1. Pt$_{2}$Si [I4/mmm]: DFT-PBEsol mean atomic volume 15.3 Å3/atom [lab value: volume = 15.49 Å³/atom (diffraction)]
2. Cd3Te2Se [Cm]: WC mean atomic volume 32.3 Å3/atom
3. hexagonal Ge$_{2}$Bi$_{2}$Te$_{5}$: rVV10 mean atomic volume 32.7 Å3/atom
4. Ga5AlP6 [C222]: DFT-PBEsol mean atomic volume 20.2 Å3/atom
5. MoNi2Al [P4/mmm]: DFT (r2SCAN) mean atomic volume 12.3 Å3/atom
6. Cd$_{2}$Zn$_{2}$SeTe$_{3}$ [P3m1]: vdW-DF3-opt1 mean atomic volume 29.5 Å3/atom
7. Sr$_{2}$NiCuSb$_{2}$ [P$\bar{6}$m2], (0001) biaxial strain, ε = -2.4%: r²SCAN+rVV10 mean atomic volume 24.6 Å3/atom
8. Li2Be2PSb [P4mm]: WC mean atomic volume 15.4 Å3/atom
9. In3PAsSb [P3m1]: HISS mean atomic volume 28.9 Å3/atom
10. Au$_{3}$BiTe$_{4}$ [C2/m]: DFT (r2SCAN) mean atomic volume 27.7 Å3/atom
11. CaPd$_{2}$AsP$_{3}$ [Imm2]: PET-OMat-S (machine-learned potential) mean atomic volume 20.3 Å3/atom
12. TaVIr$_{2}$ [I$\bar{4}$m2]: hybrid DFT (HSE06) mean atomic volume 14.7 Å3/atom
13. Ca$_{2}$PtNiGe$_{2}$ [P$\bar{4}$m2]: HISS mean atomic volume 20.3 Å3/atom
14. Sn$_{7}$C [P$\bar{4}$3m]: PET-OMAD-S (machine-learned potential) mean atomic volume 29.0 Å3/atom
15. Sr$_{4}$CaS$_{5}$ [I4/mmm]: hybrid DFT (HSE06) mean atomic volume 26.7 Å3/atom
16. Ti$_{4}$CoAg [P4/mmm]: EAM (force field) (remark: doubtful: it relaxed to a cell whose proportions differ from the given one's by over 8%) mean atomic volume 16.6 Å3/atom
17. WRhAl [P3$_{1}$12]: r²SCAN+D3(BJ)+SOC mean atomic volume 14.4 Å3/atom
18. W$_{2}$TiB$_{2}$ [P4/mbm]: SevenNet-0 (machine-learned potential) mean atomic volume 11.4 Å3/atom
19. HfRu$_{2}$P$_{2}$ [I4/mmm]: DFT (LDA) mean atomic volume 14.0 Å3/atom
20. PbHg3TeSe3 [Cm]: DFT (r2SCAN) mean atomic volume 30.9 Å3/atom
21. Rb₂ThBr₂I₄ [#12]: r²SCAN+D3(BJ)-ATM+SOC mean atomic volume 43.5 Å3/atom
22. VSb$_{2}$ [I4/mcm], (110) biaxial strain, ε = -2%: PET-OMat-S (machine-learned potential) mean atomic volume 19.8 Å3/atom [lab value: unstrained VSb2 (I4/mcm): volume = 20.18 Å³/atom (293 K, diffraction)]
23. Na$_{3}$ScO$_{3}$ [Pm$\bar{3}$m]: PET-OMAD-S (machine-learned potential) mean atomic volume 12.7 Å3/atom
24. ScAgCuGa [F-43m]: SevenNet-l3i5 (machine-learned potential) mean atomic volume 16.4 Å3/atom